Simulation summary

α-plumbous oxide (-0.5% biaxial strain in the (001) plane) was studied in PET-OMat-S+D3(BJ) (machine-learned potential), where its volume equals 20.0 Å³/atom. When unstrained PbO (P4/nmm) is measured, the volume is 19.84 Å³/atom (diffraction). Within PBE+U, FeGd₃Tl₁₀ [Pmmm, No. 47] is found to have a volume of 27.9 Å³/atom. Within PBEsol, ordered Ga₀.₅Al₀.₅P₀.₂₅As₀.₇₅ [Amm2, No. 38] is found to have a volume of 22.1 Å³/atom. ordered Mg₀.₅Zn₀.₅O [P3m1, No. 156] was studied in PBE, where its volume equals 12.3 Å³/atom. Within r²SCAN+D3(BJ)-ATM, ordered Hf₀.₅Zr₀.₅GeO₄ [Cm, No. 8] is found to have a volume of 12.6 Å³/atom. AuGaSe₂ [P3m1, No. 156] (at 3 GPa) was studied in PBE, where its volume equals 25.2 Å³/atom. Within PBEsol, Ru₃Si₂Y [P6/mmm, No. 191] is found to have a volume of 15.7 Å³/atom. ordered BaHf₀.₅Zr₀.₅O₃ [P4/mmm, No. 123] (-1.6% biaxial strain in the (110) plane) was studied in PET-MAD-S 1.6 (machine-learned potential), where its volume equals 14.4 Å³/atom. ordered Ga₀.₅Al₀.₅Sb₀.₇₅P₀.₂₅ [P3m1, No. 156] (-3% biaxial strain in the (0001) plane) was studied in PET-OMat-S (machine-learned potential), where its volume equals 26.3 Å³/atom. Within PBE, alpha-lithium iron(II) phosphate (remark: not the ground state) is found to have a volume of 10.6 Å³/atom. When it is measured, the volume is 10.40 Å³/atom (293 K, diffraction). Within LDA, AlF₅Ni [Immm, No. 71] is found to have a volume of 10.8 Å³/atom. Within rigid-ion Morse (force field), Co₂CrFe₃O₈ [R3̄m, No. 166] (-1.5% biaxial strain in the (0001) plane) is found to have a volume of 10.2 Å³/atom. Pb₇S₆Se [C2/m, No. 12] was studied in r2SCAN, where its volume equals 27.0 Å³/atom. Within PBE, GeHf₂Ni₃ [P6₃/mmc, No. 194] is found to have a volume of 14.3 Å³/atom. Within PBE, ordered Sn₀.₅Ge₀.₅Si₂N₄ [Pm, No. 6] (+2.4% biaxial strain in the (001) plane) is found to have a volume of 12.2 Å³/atom. Within PBEsol, ordered In₀.₅Ga₀.₂₅Al₀.₂₅N [P3m1, No. 156] (-0.5% biaxial strain in the (0001) plane) is found to have a volume of 13.1 Å³/atom. RuCoVSi6 [I4mm] was studied in MACE-MPA-0 (machine-learned potential), where its volume equals 14.2 Å³/atom. 2H-SiC [P63mc] was studied in revPBE, where its volume equals 10.7 Å³/atom. Experiment gives it a volume of 10.34 Å³/atom (diffraction). Within LDA, magnesium monoxide [Fm3̄m, No. 225] is found to have a volume of 9.0 Å³/atom. In experiments on MgO (Fm-3m), the volume is 9.35 Å³/atom (300 K, diffraction). Within GFN1-xTB (tight binding), ordered AlP₀.₅As₀.₅ [Cm, No. 8] is found to have a volume of 21.4 Å³/atom. GeN₄Si₂ [Imma, No. 74] (-2.4% biaxial strain in the (001) plane) was studied in PBE, where its volume equals 8.7 Å³/atom. Within PET-OMAD-S+D3(BJ) (machine-learned potential), ordered Hf₀.₅Zr₀.₅SSe [P3̄m1, No. 164] (-2% biaxial strain in the (0001) plane) is found to have a volume of 20.8 Å³/atom. ordered HTa₀.₅Nb₀.₅O₃ [C2/c, No. 15] was studied in PBE, where its volume equals 13.0 Å³/atom. Within SevenNet-0+D3(BJ) (machine-learned potential), ordered InP₀.₅As₀.₅ [Pmn2₁, No. 31] is found to have a volume of 26.8 Å³/atom. Within MACE-MPA-0+D3(BJ) (machine-learned potential), α-anhydrous magnesium chloride (at 1 GPa) is found to have a volume of 21.2 Å³/atom. Experiment gives MgCl2 (R-3m) at ambient pressure a volume of 21.88 Å³/atom (diffraction). Nb2Ti6Si7Ge [Pmmm] was studied in PET-MAD-S 1.6 (machine-learned potential), where its volume equals 15.0 Å³/atom. Within PBEsol, KBC7 [Amm2] is found to have a volume of 13.0 Å³/atom. Within rSCAN, anatase TiO2 [I41/amd] (at 3 GPa) is found to have a volume of 11.3 Å³/atom. In experiments on TiO2 (I41/amd) at ambient pressure, the volume is 11.17 Å³/atom (diffraction). Gd₂Zn₁₇ [R3̄m, No. 166] was studied in PBE, where its volume equals 16.3 Å³/atom. In experiments on Gd2Zn17 (R-3m), the volume is 16.19 Å³/atom (diffraction). Within MACE-MPA-0 (machine-learned potential), Pt2Ni2GeSi3 [Pm] is found to have a volume of 14.1 Å³/atom. hexagonal WC [P-6m2] was studied in PBEsol, where its volume equals 10.3 Å³/atom. In the lab, it shows a volume of 10.32 Å³/atom (diffraction). Within r2SCAN, CuGeIn₂O₆ [P6̄m2, No. 187] (-2.4% biaxial strain in the (0001) plane) is found to have a volume of 11.5 Å³/atom.